- the gas-phase ligand exchange Co(acac)2 + BH3 → CoH(acac) + BH2OC(CH3)(CHC(CH3)(O)), acac: acetylacetonate: ωB97M-V//ωB97X-D3(BJ) (remark: not checked against measurements) transition-state enthalpy at 298 K (relative to the separated reactants, quartet path, step 1 of 2) -80.2 kJ/mol
- amorphous In-Ga oxide (In:Ga = 3:1), O atom (bonded to 4 In; 2.98 Å from the defect) at an O vacancy holding one H (charge +1; as H on metal; the missing O was bonded to 1 In and 2 Ga; nearest metals Ga at 2.1 Å, In at 2.3 Å, Ga at 2.7 Å, Ga at 3.3 Å and In at 3.5 Å): DFT (r2SCAN) (remark: such values missed their lab check; a learned potential made the glass) quadrupole coupling C_Q of ¹⁷O 3.64 MHz, field-gradient asymmetry η 0.58
- Ir5Sc2SiB2 [P4/mbm]: DFT (r2SCAN) lattice constant a 9.188 Å, lattice constant c 3.108 Å [measured: a = 9.227, c = 3.069 Å (diffraction)]
- β-silicon nitride, pair made of an interstitial O atom and an interstitial H atom (O_i–H_i), M_tot = 1 μ_B at q = -2, M_tot = 0 μ_B at q = -3, metastable state at q = -2: hybrid DFT (HSE06) (remark: one charge is never the lowest (negative U); the pair isn't bound at some charges) transition level above valence band (-2/-3) 2.68 eV, transition level below conduction band (-2/-3) 3.09 eV
- gas-phase reaction Si(CH3)3(OCH3) + Si(NH2)(OSiH3)3 → Si(CH3)3(NH2) + Si(OCH3)(OSiH3)3, second reactant: a molecular model of an amino group on oxide; surface modeled: silicon oxynitride: r²SCAN-D4//ωB97X-D3(BJ) (remark: not checked against measurements) reaction enthalpy at 298 K 2.4 kJ/mol
- TiO2 crystallized in the anatase phase, (001) film coherently strained to CaRuO3, space group I41/amd: DFT (LDA) (remark: not checked against measurements) strain energy relative to the stress-free cell 4.0 meV per formula unit, mean in-plane stress (positive if tensile) 2.4 GPa, imposed biaxial strain (positive if tensile) 0.80 %
- a-SiO2 with a surface OH coverage of 4.1 per nm², reaction [C2H3O2]* + Hf(MeCp)2Me2 → Me* + [C2H3O2]Hf(MeCp)2Me (Hf(MeCp)2Me2 = dimethylbis(methylcyclopentadienyl)hafnium) at a full inhibitor layer of acetic acid (bound by AcOH + OH* → C2H3O2* + H2O; 3.4 per nm²), 1.45 nm² surface unit cell, gas-phase pressure of 10 Pa: transition-state theory on r²SCAN+rVV10 (remark: not checked against measurements; an unconfirmed saddle; one patch of a glass that a learned potential made; the separated products may be too high; the slab has a lower form; with estimated vibrations) log10 of the net rate per site in s⁻¹, ignoring competing reactions (150 °C) -10.3, log10 of the net rate per site in s⁻¹, ignoring competing reactions (250 °C) -8.8, log10 of the net rate per site in s⁻¹, ignoring competing reactions (350 °C) -7.7
- Mo((CH3)3CN)2(N(CH3)2)2 adsorbed on Mo(110) precovered with 14.3 Si per nm², supercell area of 1.75 nm²: optB88-vdW//rev-vdW-DF2 (remark: the same calculation in rev-vdW-DF2 missed its lab check on clean surfaces; an adsorbed state may be short-lived) adsorption energy (negative if bound) -2.19 eV, change in adsorption energy from the clean surface (positive if weaker) 2.49 eV
- hydroxylated α-Al2O3 (0001) facet with bridge-bonded OH at a surface concentration of 15.3/nm², C atom (in C4H10AlO; bonded to H, O and 2 C) of the adsorbed product of the step O-H* + AlMe2(OiPr) → O-AlMe(OiPr)* + CH4, coverage 0.73 × 10¹⁴ cm⁻²: HSE06 ΔSCF on r²SCAN+rVV10 geometries (remark: its lab check passed, but had no case like this; the product may have lower forms) core-level C 1s binding energy (from the vacuum level of the adsorbate-free surface, calibrated to one measured line) 290.48 eV
- CH3CH2CH2(ads) → CH3CHCH2(ads) + H(ads) on Si-terminated PtSi(011) (axes b < a < c): r²SCAN+rVV10//rev-vdW-DF2 (remark: not checked against measurements) reaction energy (each species adsorbed separately) -0.32 eV
- carbon (C) [Fd-3m], substitutional Mo (MoC), net charge: -1, unpaired electrons: 1, free-carrier scattering omitted: HSE06 (partly with r²SCAN force constants) + T-matrix and Boltzmann transport (remark: the same calculation in r2SCAN missed its lab check on dopants that give free carriers; leaves out scattering by the defect's spin or reorientation; rough, as its electronic state depends on the k-points; the force constants are rough) lattice thermal conductivity at 300 K (1e17 defects/cm³) 2580 W/(m K), lattice thermal conductivity at 300 K (1e18 defects/cm³) 2370 W/(m K), lattice thermal conductivity at 300 K (1e19 defects/cm³) 1570 W/(m K), lattice thermal conductivity at 300 K (1e20 defects/cm³) 505 W/(m K)
- Cu2O(100) with 5.6×10¹⁴ cm⁻² bridging OH (copper native oxide model), reaction O-H* + RuCpEt(CO)2 → O-RuEt(CO)2* + CpH (RuCpEt(CO)2 = dicarbonyl(cyclopentadienyl)(ethyl)ruthenium), 1.43 nm² surface unit cell, gas-phase pressure of 10 Pa: transition-state theory on r²SCAN+rVV10 (remark: this method missed its lab check on sticking probabilities; a higher saddle may lie on the way) log10 of the net rate per site in s⁻¹, ignoring competing reactions (150 °C) -6.8, log10 of the net rate per site in s⁻¹, ignoring competing reactions (250 °C) -5.8, log10 of the net rate per site in s⁻¹, ignoring competing reactions (350 °C) -5.2, log10 of the net rate per site in s⁻¹, ignoring competing reactions (450 °C) -4.7
- rhodium metal (Rh) [Fm-3m], freestanding (111) thin film (t = 1.32 nm), 6 ML, T = 300 K, I ∥ [10-1], atomic-sphere projection: DFT (r2SCAN) (remark: magnetic here, unlike the bulk, perhaps spuriously; functionals differ widely on its moments) share of the ballistic conductance (layer 1 from the top) 18.1 %, share of the ballistic conductance (layer 2 from the top) 17.1 %, share of the ballistic conductance (layer 3 from the top) 14.8 %
- pre-reaction complex of the gas-phase ligand exchange HfI4 + SiH3N(CH3)2 → Hf(N(CH3)2)I3 + SiH3I, S = 0: PBE0-D3(BJ)//ωB97X-D3(BJ) (remark: not checked against measurements) enthalpy at 298 K relative to the separated reactants -56.6 kJ/mol
- Hf0.5Zr0.5O2 in space group Pca2₁ (No. 29), ε_biax = -1%, (001) film, one Hf16Zr16O64 SQS, monodomain, axes: 1 long, 3 along P (P = 0 in fluorite): DFT (PBEsol) (remark: not checked against measurements) elastic constant C44 88 GPa, elastic constant C55 95 GPa, elastic constant C66 137 GPa
- 2H-stacked WS2 (P63/mmc) in which niobium substitutes for 4.17% of the tungsten atoms (impurity density 7.7×10²⁰ cm⁻³), periodically doped bulk layered solid, neutral dopants, cell held at the pristine r2SCAN+rVV10 size and shape, no spin-orbit interaction: r²SCAN on r²SCAN+rVV10 geometries (remark: not checked against measurements) energy of the conduction valley at 0.25 of the way from K to H relative to the band edge (undoped host) 0.168 eV, change on doping in the energy of the conduction valley at 0.25 of the way from K to H relative to the band edge 0.027 eV
- gaseous PH2(SMe)⁺, doublet, cation of: (methanethiolato)phosphine: ωB97X-D3(BJ) zero-point energy 1.549 eV, lowest harmonic wavenumber 93 cm-1, highest harmonic wavenumber 3200 cm-1
- organosilicate glass (SiCOH) with one methyl group to each Si (modelled as Si22C22O33H66), reaction Si-O + HBr → Si-Br + H-O of one molecule with one Si-O bond, at one 1.65 Å bond picked for a low product, with the attacked Si bonded to 3 O and 1 C, and the leaving O to 2 Si at an angle of 128° to the bond: PBE0-D3(BJ) on r²SCAN+rVV10 geometries (remark: the glass is a bond-switching model) calculated gap of the cell at Γ (before the molecule comes) 7.60 eV, calculated gap of the cell at Γ (with the molecule beside it, before it reacts) 7.66 eV, calculated gap of the cell at Γ (at the transition state) 6.68 eV, calculated gap of the cell at Γ (in the product) 7.69 eV
- the second transition state in the aqueous cleavage of the Si-O bond of Si(OSiH3)2(CH3)-OSiH3 (a cluster model of a low-k organosilicate) by F⁻ with NH4⁺, 3 further explicit waters, etchant at 1 mol/L, its parts already together, associative path; at this point: Si-O breaks: ωB97M-V/SMD//B3LYP-D4 Si-O Wiberg bond order (bond to the leaving group) 0.16, intrinsic atomic orbital charge on the central Si 1.84 e, intrinsic atomic orbital charge on the leaving O -1.02 e
- dangling bond of Si3≡C• type near the SiO2 interface with both polar faces of 4H-SiC (model 4), d = 0.9 Å into 4H-SiC, interface 2: SiO2/C-face 4H-SiC(000-1): HISS (remark: one site in one model; shallow levels aren't counted) stable charge with the Fermi level at the VBM of 4H-SiC 0.00 e, stable charge with the Fermi level at the CBM of 4H-SiC -1 e
- gaseous CH3OCHF: ωB97M-V//ωB97X-D3(BJ) (remark: not checked against measurements) adiabatic ionization energy 6.77 eV
- a-InGaZnO4, O atom (neighbours Ga at 1.90 Å (which has 4 O), Ga at 2.00 Å (5 O), In at 2.11 Å (5 O), Zn at 2.25 Å (5 O)), pristine structure from quench run 3, 1 eV line broadening, absolute energy scale set by the measured peak of ZnO: LAK with a full core hole on r²SCAN geometries (remark: not checked against measurements; a learned potential made the glass) peak cross-section of the O K-edge absorption (1st of 2 peaks) 1.22 Mb, peak cross-section of the O K-edge absorption (2nd of 2 peaks) 0.83 Mb
- interface model of orthorhombic Hf0.5Zr0.5O2(100) on a-SiO2, Hf atom (bonded to 6 O at 2.04 to 2.22 Å; 2.2 Å from the defect's centre; 1.5 Å into the orthorhombic Hf0.5Zr0.5O2 from the interface) at an O vacancy (charge +2; 0.4 Å into the orthorhombic Hf0.5Zr0.5O2 from the interface) in a stack: r²SCAN ΔSCF on HSE06 geometries (remark: atoms' shifts narrowly missed their lab check; one small model of the interface; the alloy is an ordered stand-in; atoms move off their sites; the frozen core made Hf's shifts 21% too large in test molecules) core-level Hf 4f binding-energy shift (relative to the same atom without the defect) 0.94 eV
- third transition state in the aqueous cleavage of the Si-O bond of Si(OH)3-OSi(OH)3 (a cluster model of SiO2) by water (helped by acetic acid), 3 further explicit waters, etchant at 1 mol/L, associative path; at this point: Si-O breaks: B3LYP-D4/C-PCM Si-O distance (bond to the leaving group) 2.237 Å, magnitude of the imaginary frequency 114 cm-1